Calculated properties

When Ni2ZrSn (Fm-3m) is calculated with r2SCAN+D4, the lattice constant a is 6.249 Å. In experiments on it, a = 6.266 Å (diffraction).
We ran MS2 on helvite (Mn4Be3Si3O12S) and found that its local spin moment on Mn is 4.00 μB.
We ran PBE0 on USi2 (I41/amd) and found that its formation enthalpy is -0.63 eV atom⁻¹. When USi2 (I41/amd) is measured, the formation enthalpy is -131 kJ/mol (direct-reaction calorimetry).
We ran AM05 on baryte (barium sulfate) (remark: from a calculation that gave no moduli) and found that its C11 is 86.4 GPa, its C12 is 41.3 GPa, its C13 is 35.2 GPa, its C33 is 96.0 GPa, its C44 is -2.0 GPa and its C66 is 17.4 GPa.
When lutetium manganite (P63cm) is calculated with HSEsol, the mean atomic volume is 11.6 Å3/atom. Experimentally, it has a volume of 11.96 Å³/atom (293 K, diffraction).
We ran PET-OMAD, harmonic, on a structure that the potential relaxed and DFT didn't on tungsten oxytetrachloride (I4) (remark: without LO-TO splitting) and found that its top zone-centre optical mode is 776 1/cm.
When pyrochlore ytterbium titanate is calculated with PBE0, the theoretical direct gap Eg^dir is 4.96 eV.
When C15 Al2Sc is calculated with revTPSS, the lattice constant a is 7.539 Å. As measured, it has a = 7.58 Å (Cu2Mg type).
When CdSr2Ge2OS6 (P-421m) is calculated with r2SCAN+D4, the lattice constant a is 9.621 Å and the c is 6.215 Å. When it is measured, a = 9.608 Å (single crystal, 296 K, single-crystal X-ray diffraction).
When claudetite (arsenic trioxide) (P21/c) (structure relaxed with r2SCAN+rVV10) is calculated with HISS, the theoretical Eg is 5.60 eV. Experimentally, As2O3 (P21/c) has a band gap of 4.0 eV (monoclinic).
We ran vdW-DF3-opt2 on YAB (YAl3(BO3)4) (R32) and found that its longitudinal velocity of sound is 9.07 km s⁻¹, its transverse sound velocity vt is 4.71 km s⁻¹ and its Debye temperature is 740 K. Experiment gives it a Debye temperature of 820 K (calorimetric, approximate value, from 1.5-25 K data, specific heat).
We ran PBE+D3 on fcc palladium and found that its C33 is 233 GPa, its C44 is 73.4 GPa and its C66 is 73.4 GPa. When it is measured, the C44 is 71.2 GPa (0 K, low-temperature limit).